PBEsol gives Mg3CTe (space group Pm-3m) ((001) in-plane biaxial strain of +2.4%, no out-of-plane cell relaxation) (remark: without LO-TO splitting) a top zone-centre optical mode of 523 cm-1.
PBE+D3 gives rock-salt cesium chloride (space group Fm-3m) (remark: without LO-TO splitting) a top zone-centre optical mode of 84 cm-1. Measurements on CsCl (Pm-3m) find a highest zone-centre phonon of 101 cm⁻¹ (film, far-infrared transmission).